crystal & space group & case & functional & remark & result & experimental value \\
\hline
ZrRu2Sn & Fm-3m & - & PBEsol & - & density of states within about 0.2 eV of the Fermi level 0.111 states/eV per atom & - \\
Cs2PbH4 & I4/mmm & - & PBEsol+SOC & - & volume 22.7 Å³ per atom & - \\
tetragonal Cr-In compound Cr2In & I4/mmm & - & PET-OMat-S (machine-learned potential) & - & energy of formation 0.29 eV per atom & - \\
diamond-cubic Ge & Fd-3m & - & HSE06 & - & calculated smallest direct gap 0.764 eV & - \\
trigonal MgHgZnSe3 (magnesium mercury zinc selenide) & P3m1 & - & AM05 & - & volume 26.0 Å³ per atom & - \\
tetragonal SnGe3Si6 & I-4m2 & uniaxially strained by -3% along [110] & HSE06 & - & volume 21.9 Å³ per atom & - \\
NiAs-type CrTe & P63/mmc & - & MS-PBEl & - & density of states within about 0.2 eV of the Fermi level 0.371 states/eV per atom; spin polarisation near the Fermi level 95.81 %; largest spin moment on one atom 3.892 μB & ordered moment = 2.45 μB (NiAs type, for Cr) \\
hexagonal Ni-Ag-Sn compound Ni2AgSn & P63/mmc & - & PBEsol & - & density of states within about 0.2 eV of the Fermi level 0.640 states/eV per atom; shear modulus (Hill average) 44.10 GPa; Young's modulus (Hill average) 119.9 GPa; elastic constant C11 222.2 GPa; elastic constant C12 143.7 GPa; elastic constant C13 78.72 GPa & - \\
monoclinic Cu2Ga2Se3S & C2 & pressure: 2 GPa & evGW0@r²SCAN & - & calculated smallest direct gap 1.263 eV & CuGaS0.5Se1.5 (alloy, I-42d) at ambient pressure: band gap = 1.87 eV (experimental value quoted from Samanta) \\
VGe & P213 & - & HISS & without LO-TO splitting & top optical phonon 350 cm⁻¹ & - \\
Cs3FBr2 & P-3m1 & - & HSE06 & - & lattice constant a 4.829 Å; lattice constant c 12.22 Å; density 3.887 g/cm³; mean distance to the nearest neighbour 3.396 Å & - \\
hexagonal CsZnP (cesium zinc phosphide) & P-6m2 & - & PET-OMat-S+D3(BJ) (machine-learned potential) & - & elastic constant C44 11.11 GPa; Poisson's ratio (Hill average) 0.259; longitudinal speed of sound in a polycrystal 3.760 km/s; transverse speed of sound in a polycrystal 2.145 km/s; elastic Debye temperature 234.1 K & - \\
monoclinic Sn2TaNbO7 (tin tantalum niobium oxide) & Cm & - & r2SCAN & doubtful: two programs disagree under PBEsol & longest distance from Sn to its first shell of neighbours 2.554 Å & - \\
Mg2Y2ZnAu3 & I4mm & - & r2SCAN & - & density 9.013 g/cm³; mean distance to the nearest neighbour 2.913 Å; lattice constant a 4.877 Å; lattice constant c 13.67 Å; mean distance from the Zn site to its 9 nearest neighbours 2.986 Å & - \\
orthorhombic Mo-Co compound MoCo2 & Cmcm & - & r2SCAN & - & lowest optical phonon at the zone centre (negative if imaginary) 123.6 cm⁻¹ & - \\
tetragonal Mg2CuGaSe4 (magnesium copper gallium selenide) & I-42m & - & evGW@r²SCAN & - & calculated band gap 2.30 eV & - \\
monoclinic SbAsSe3 & C2/m & - & rVV10 & - & energy of formation -0.16 eV per atom & - \\
monoclinic AlGa3SnAs2Se & Cm & - & PET-MAD-S 1.6 (machine-learned potential) & - & volume 24.8 Å³ per atom & - \\
Ti5Ga & Cmmm & - & r2SCAN & - & density of states within about 0.4 eV of the Fermi level 1.182 states/eV per atom; highest zone-centre vibration of the computed cell 263.9 cm⁻¹ & - \\
CaLiPb & I4/mmm & - & PBEsol & - & energy of formation -0.42 eV per atom & - \\
TaRu & Pnma & - & PBEsol & - & volume 15.7 Å³ per atom & TaRu (P4/mmm): volume = 15.96 Å³/atom (diffraction) \\
S & Cmme & at 8 GPa & HSE06+D3 & - & lattice constant a 3.677 Å; lattice constant b 8.839 Å; lattice constant c 4.594 Å; density 2.852 g/cm³; mean distance to the nearest neighbour 1.847 Å; shortest distance from S to its first shell of neighbours 1.847 Å & S (octahedral (orthorhombic), Fddd) at ambient pressure: density = 2.07 g/cm³ (273 K) \\
tetragonal Mg-Pt-Au compound Mg3Pt2Au & P4/mmm & - & PET-OMAD-S (machine-learned potential) & - & volume 15.9 Å³ per atom & - \\
tetragonal AgHg2BSe4 & I-4 & biaxial ε∥ = -0.8%, (001) plane & r2SCAN & - & strain normal to the (001) plane 1.095 % & - \\
tetragonal MgBeGe2As4 & I-4 & - & DD-RSH-CAM & - & calculated band gap 1.23 eV & - \\
Ca2Au2CoNiP4 & C222 & - & HSE06 & - & energy of formation -0.58 eV per atom & - \\
tetragonal Hf2CuGe (hafnium copper germanide) & P4/mmm & - & HSEsol & - & volume 17.0 Å³ per atom & - \\
monoclinic AgTaO3 (silver tantalum oxide) & C2/m & biaxial ε∥ = +1.6%, (010) plane & PBEsol & without LO-TO splitting & top optical phonon 901 cm⁻¹ & - \\
SrNbNO2 & P4mm & +3% shear strain between [100] and [001] & GW (G0W0@PBE) & - & calculated band gap 2.92 eV & unstrained SrNbNO2 (perovskite, I4/mcm): band gap = 1.8 eV (powder, UV-vis diffuse reflectance spectroscopy) \\
Ti2InN & P63/mmc & - & OFR2 & - & volume 14.1 Å³ per atom & - \\
monoclinic K2HgSiS2Se2 & C2 & - & r2SCAN & - & density 4.216 g/cm³; mean distance to the nearest neighbour 2.507 Å; lattice constant a 13.49 Å; lattice constant b 5.607 Å; lattice constant c 5.510 Å; β of the conventional cell 91.37 ° & - \\
rhombohedral SrGaB2O6 & R-3 & biaxial ε∥ = -1%, (0001) plane & PET-OMat-S (machine-learned potential) & - & volume 11.6 Å³ per atom & - \\